According to r2SCAN, cerussite (PbCO3) [Pnma, #62] has a formation energy from the elements of -1.49 eV atom⁻¹. Measurements on it find a formation enthalpy of -699.1 kJ/mol, or -1.449 eV/atom (orthorhombic, 298 K). According to r2SCAN, ScBr3(ClO2)2 [C2, #5] has a formation energy from the elements of -0.73 eV atom⁻¹. At the HSE06+D3 level, YAgTe2 [P-421m, #113] shows a formation energy from the elements of -1.12 eV atom⁻¹. According to PBEsol, BaHg4In2Ge2 [P4/mmm, #123] has a formation energy from the elements of -0.19 eV atom⁻¹. At the r2SCAN level, Cu2SeS [P3m1] shows a formation energy from the elements of -0.14 eV atom⁻¹. At the r2SCAN+rVV10 level, CsZrBrCl6 [P-1] shows a formation energy from the elements of -1.76 eV atom⁻¹. At the r2SCAN level, ordered Mg0.5Cd0.5S [P3m1, #156] shows a formation energy from the elements of -1.23 eV atom⁻¹. According to r2SCAN+rVV10, PrPd2In7 [I4/mmm, #139] has a formation energy from the elements of -0.54 eV atom⁻¹. At the r2SCAN level, DyGa2 [P6/mmm] shows a formation energy from the elements of -0.77 eV atom⁻¹. According to PBEsol, LiTi2Al3 [Cmmm, #65] has a formation energy from the elements of -0.32 eV atom⁻¹. At the r2SCAN level, LiMo2B6 [P6/mmm, #191] shows a formation energy from the elements of -0.38 eV atom⁻¹. According to r2SCAN+rVV10, Cr2S3 [R-3c] has a formation energy from the elements of -1.05 eV atom⁻¹. When Cr2S3 (phase not stated) is measured, the formation enthalpy is -110 kcal/mol (298 K). According to r2SCAN, LiGa2 [P63/mmc] has a formation energy from the elements of -0.27 eV atom⁻¹. At the r2SCAN level, Rb2KMoO3F3 [R3, #146] shows a formation energy from the elements of -2.68 eV atom⁻¹. At the r2SCAN level, MgAgAs-type DyPdSb shows a formation energy from the elements of -1.26 eV atom⁻¹. According to r2SCAN+rVV10, demicheleite-(Br) (BiSBr) [Pnma, #62] has a formation energy from the elements of -0.66 eV atom⁻¹. When it is measured, the formation enthalpy is -168.2 kJ/mol, or -0.5811 eV/atom (powder, 298 K, decomposition pressure measurements).